First-principles data

Task: estimate the HSE06 result for ordered GaP₀.₂₅As₀.₇₅ [P4̄3m].
Answer: calculated lowest direct band-gap energy E_dir 1.652 eV
Experimentally, GaP0.25As0.75 (alloy, F-43m) has a band gap of 1.72 eV (film, photoluminescence).

Task: estimate the LDA result for PbCd₂ZnSe₄ [Pm] (+1.2% biaxial strain parallel to (001)).
Answer: calculated lowest direct band-gap energy E_dir 1.049 eV

Q: What does WC give for zinc blende AlAs?
A: The calculated lowest direct band-gap energy E_dir is 1.864 eV.
Experiment gives AlAs (F-43m) a smallest direct gap of 2.95 eV (cubic).

Q: What does HSE06 give for Mg₃BN₃ [P4/mmm]?
A: The calculated lowest direct band-gap energy E_dir is 1.583 eV.

Task: estimate the TASK result for ScInAl₂N₄ [P2/m].
Answer: calculated lowest direct band-gap energy E_dir 2.800 eV

Task: estimate the HSE06 result for Cs₂AgAuTe₂ [P6̄m2] (ε_[0001] = -0.5%, uniaxial).
Answer: calculated lowest direct band-gap energy E_dir 0.294 eV, strain energy per atom 0.089 meV atom⁻¹ and stress along the uniaxial loading direction (positive for tension) -0.150 GPa

Q: What does rSCAN give for SnSSe [I2₁2₁2₁]?
A: The calculated lowest direct band-gap energy E_dir is 1.972 eV.

Task: estimate the HSE06 result for InGaAl₂Sb₄ [Amm2].
Answer: calculated lowest direct band-gap energy E_dir 0.795 eV

Q: What does HSE06+D3(BJ) give for TiSnPtS₆ [P3m1] (lattice fixed to that of HfSnPtS₆)?
A: The calculated lowest direct band-gap energy E_dir is 0.991 eV.

Task: estimate the B1WC result for In3GaP3Sb [Pmm2].
Answer: calculated lowest direct band-gap energy E_dir 0.536 eV

Q: What does rSCAN give for YHBr2 [P63/mmc] (+1.2% biaxial strain in the (0001) plane)?
A: The calculated lowest direct band-gap energy E_dir is 4.011 eV.

Task: estimate the HSE06 result for chalcopyrite AgGaS₂ (ε_[110] = -1.2%, uniaxial).
Answer: calculated lowest direct band-gap energy E_dir 2.229 eV, strain energy per atom 0.657 meV atom⁻¹ and stress along the uniaxial loading direction (positive for tension) -0.802 GPa
In the lab, unstrained AgGaS2 (I-42d) shows a band gap of 2.73 eV (direct).

Q: What does HSE06 give for Na₂YBiSe₄ [P2/m] (lattice fixed to that of Na₂AcBiSe₄)?
A: The calculated lowest direct band-gap energy E_dir is 2.222 eV.

Task: estimate the HSE06+D3(BJ) result for WMoS3Se [P3m1] (at 2 GPa).
Answer: calculated lowest direct band-gap energy E_dir 1.526 eV

Task: estimate the AK13 result for Ag₂SiSe₃ [C2/c].
Answer: calculated lowest direct band-gap energy E_dir 1.177 eV

Q: What does r2SCAN0 give for MgCN2 [R-3m]?
A: The calculated lowest direct band-gap energy E_dir is 6.944 eV.